Calculated properties

Compound & Space group & System & Method & Result & experimental value \\
\hline
ordered Zn0.25Cd0.75Te & P-43m & - & Stillinger-Weber (force field) & average volume per atom 32.5 Å³/atom & - \\
w-aluminum nitride & - & +1% biaxial strain in the (0001) plane & hybrid DFT (HSE06) & theoretical band gap E_g 5.27 eV & unstrained AlN (wurtzite, P63mc): band gap 6.2 eV (298 K) \\
zinc-blende gallium arsenide & F-43m & at 4 GPa & DFT-PBEsol & bulk elastic modulus 87 GPa & GaAs (F-43m) at ambient pressure: bulk modulus 75.5 GPa (300 K, adiabatic) \\
antifluorite sodium selenide & - & at 3 GPa & PET-OMat-S (machine-learned potential) & average volume per atom 24.2 Å³/atom & Na2Se (Fm-3m) at ambient pressure: volume 26.31 Å³/atom (diffraction) \\
cubic Laves phase HfW2 & - & - & PET-OMat-S (machine-learned potential) & average volume per atom 18.4 Å³/atom & volume 18.28 Å³/atom (diffraction) \\
wurtzite boron phosphide & - & +2% biaxial strain in the (0001) plane, other dimensions held & DFT-PBE & energy relative to the unstrained structure 12.65 meV/atom; avg. in-plane stress (+ = tension) 8.400 GPa & - \\
α-magnesium & - & - & DFT-PBEsol & electronic density of states near the Fermi level (within about 0.2 eV) 0.428 states/eV per atom; direction-averaged Drude plasma frequency 7.774 eV; free-carrier plasma energy in the ab plane 7.562 eV; intraband plasma energy for polarisation parallel to the c axis 8.182 eV; directionally averaged resistivity–mean free path product 9.334 10⁻¹⁶ Ω m²; basal-plane ρλ 9.800 10⁻¹⁶ Ω m² & - \\
NbTiMo2 & Fm-3m & - & DFT (r2SCAN) & formation enthalpy -0.08 eV/atom & - \\
CoAgAl2 & Fm-3m & - & DFT-PBEsol & elastic stiffness c44 81.02 GPa; direction-averaged Drude plasma frequency 6.013 eV; directionally averaged resistivity–mean free path product 8.351 10⁻¹⁶ Ω m²; Poisson's ratio (Hill) 0.358; polycrystalline longitudinal elastic wave velocity v_l 5.567 km/s; polycrystalline transverse sound velocity 2.618 km/s & - \\
rock-salt barium telluride & Fm-3m & - & GW (G₀W₀@PBEsol) & theoretical band gap E_g 2.61 eV & - \\
SrMg2N2 & P-3m1 & +1.6% biaxial strain in the (0001) plane & PET-OMAD-S (machine-learned potential) & energy relative to the unstrained structure 4.834 meV/atom; avg. in-plane stress (+ = tension) 3.343 GPa & - \\
InAl2N3 & P-3m1 & - & GW (G₀W₀@PBE) & theoretical band gap E_g 3.61 eV & - \\